First-principles data

| formula | symmetry | functional | result | experiment |
|---|---|---|---|---|
| MgHgS2 | R-3m | HSEsol | calculated least direct gap 2.97 eV; calculated band gap with spin-orbit coupling 2.35 eV; density 5.07 g/cm³; energy above competing phases 86 meV/atom | - |
| Mg$_3$N$_2$ | #160 | DFT-r2SCAN | calculated least direct gap 1.76 eV | Mg3N2 (anti-bixbyite, Ia-3): band gap 2.8 eV |
| B2OS2 | P-3m1 | DFT-HSE06 | calculated least direct gap 5.14 eV | - |
| CdZn3Se4 | Pmn21 | DFT-HSE06 | calculated least direct gap 2.21 eV; calculated band gap with spin-orbit coupling 2.07 eV | CdZn3Se4 (alloy, F-43m): band gap 2.46 eV (film, 15 K, photoluminescence) |
| V$_2$Si$_4$O$_{11}$ | #1 | r2SCAN+U | calculated least direct gap 1.86 eV | - |
| LaF$_2$ | #194 | HSE06+D3 | calculated least direct gap 2.09 eV; density 5.94 g/cm³; energy above competing phases 234 meV/atom | - |
| SiO$_2$ | #6 | DFT-HSE06 | calculated least direct gap 7.55 eV | SiO2 (P42/mnm): optical gap 8.75 eV (single crystal, 290 K, optical absorption threshold) |
| SrLa$_2$O$_4$ | #122 | DFT-HSE06 | calculated least direct gap 5.43 eV; calculated band gap with spin-orbit coupling 5.35 eV | - |
| CuBSe$_2$ | #115 | DFT-HSE06 | calculated least direct gap 1.41 eV | - |
| Pb$_3$BiAuSeS$_4$ | #8 | DFT-HSE06 | calculated least direct gap 1.23 eV | - |
| CeHfO$_4$ | #13 | DFT-HSE06 | calculated least direct gap 3.60 eV; calculated band gap with spin-orbit coupling 3.44 eV; density 8.39 g/cm³; energy above competing phases 50 meV/atom | - |
| ZnBe$_2$S$_3$ | #43 | DFT-HSE06 | calculated least direct gap 4.08 eV | - |
| SrCu$_2$SiTe$_4$ | #121 | HSE06+D3 | calculated least direct gap 0.30 eV; density 5.84 g/cm³; energy above competing phases 65 meV/atom | - |
| Tl2BiInS4 | C2/m | DFT-HSE06 | calculated least direct gap 1.57 eV | - |
| GaGe8As | Imm2 | DFT-HSE06 | calculated least direct gap 0.68 eV; density 5.23 g/cm³; energy above competing phases 35 meV/atom | - |
| HgGe$_2$(BO$_3$)$_2$ | #14 | DFT-HSE06 | calculated least direct gap 4.34 eV; density 3.41 g/cm³ | - |